| compound | space group | system | functional | result | expt. |
|---|---|---|---|---|---|
| rhombohedral Ca₃LiO₆Os | R3̄c | - | LAK | formation energy -2.57 eV/atom | - |
| monoclinic O₄PSm | - | - | r2SCAN+D3 | lattice constant a 6.332 Å; lattice constant b 6.875 Å; lattice constant c 8.027 Å; cell angle β 126.20 degrees | b = 6.888 Å (diffraction, on the paper's own axes) |
| monoclinic CrO₄Pb | P2₁/c | on the r2SCAN structure | r2SCANh | theoretical band gap 2.71 eV | band gap = 2.3 eV (monazite, monoclinic P21/n, optical absorption) |
| tetragonal TlInTe2 | I4/mcm | - | r2SCAN+rVV10 | longitudinal speed of sound 2.57 km/s; transverse speed of sound 1.47 km/s; Debye temperature 151 K | Debye temperature = 148 K (TlSe type) |